Within GGA-PBE, hexagonal magnesium yttrium telluride MgY₂Te₄ [P6̄m2, no. 187] ((0001) in-plane biaxial strain of -1%) is found to have a lattice strain perpendicular to the (0001) planes of 0.664 %. Within GGA-PBE, Pb3ZrTi2O9 [P4mm] (+1% uniaxial strain along [110]) is found to have an electron band mass of 0.98 m_0. tetragonal ScTaPd₆ intermetallic [P4/mmm, no. 123] (-1.5% uniaxial strain parallel to [110]) was studied in PET-OMat-S (machine-learned potential), where its energy difference ΔE with respect to the unstrained lattice equals 2.555 meV/atom and its tension-positive uniaxial stress equals -3.633 GPa. Within PET-OMat-S (machine-learned potential), monoclinic tungsten molybdenum chromium nitride WMo₆CrN₈ [Pm, no. 6] is found to have a compression modulus of 347 GPa. Within GGA-PBE, Mn3Ni2Ga7 [C2/c] is found to have a magnetic moment per atom of 0.00 Bohr magnetons per atom. orthorhombic gallium aluminum arsenide Ga₅AlAs₆ [C222, no. 21] was studied in MACE-MPA-0 (machine-learned potential), where its V/N equals 23.6 Å3/atom. Within rev-vdW-DF2, WReSe4 [P-6m2] is found to have a formation energy from the elements of -0.31 eV atom⁻¹. Within PET-OMat-S (machine-learned potential), rhombohedral ordered Cd₀.₅Zn₀.₅S [R3m, no. 160] (-1.6% uniaxial strain parallel to [0001]) is found to have an energy difference ΔE with respect to the unstrained lattice of 1.725 meV/atom and a tension-positive uniaxial stress of -1.467 GPa. Within r²SCAN, FeSO4 [Cmcm] (on the lattice of FeSeO4) is found to have a magnetic moment per atom of 0.67 Bohr magnetons per atom. tetragonal strontium lead hafnium oxide SrPbHf₂O₆ [P4/mmm, no. 123] was studied in MACE-MPA-0 (machine-learned potential), where its compression modulus equals 168 GPa. tetragonal SnPb₂CGe₂ [I4̄m2, no. 119] was studied in GGA-PBE (remark: doubtful: it includes the strain energy of another functional's geometry), where its formation energy from the elements equals 0.69 eV atom⁻¹. orthorhombic ordered NiGe₀.₅Si₀.₅ [Pmc2₁, no. 26] (shear strain of +2.25% between the [010] and [001] directions) was studied in LAK, where its density of states N(E) averaged over approximately EF ± 0.2 eV equals 0.285 states/eV per atom. tetragonal CoCuAl₃ intermetallic [I4mm, no. 107] ((001) in-plane biaxial strain of -2%) was studied in GGA-PBEsol, where its cell length a equals 2.782 Å, its c-axis lattice parameter equals 16.57 Å, its volumetric mass density equals 5.268 g/cc, its mean nearest-neighbor separation equals 2.488 Å, its shortest Co–X distance (X in the first shell) equals 2.427 Å and its maximum first-shell bond length around cobalt equals 2.447 Å. Within GGA-PBE, orthorhombic In₂GaAsSb₂ [Imm2, no. 44] is found to have a V/N of 31.9 Å3/atom. alpha-NiS [P6₃/mmc, no. 194] ((0001) in-plane biaxial strain of +1%) was studied in rSCAN, where its V/N equals 13.2 Å3/atom. In experiments on unstrained NiS (P63/mmc), the volume is 13.60 Å³/atom (diffraction). Within PBE+D3(BJ), trigonal TiSnSe₃Te [P3m1, no. 156] is found to have a V/N of 24.6 Å3/atom.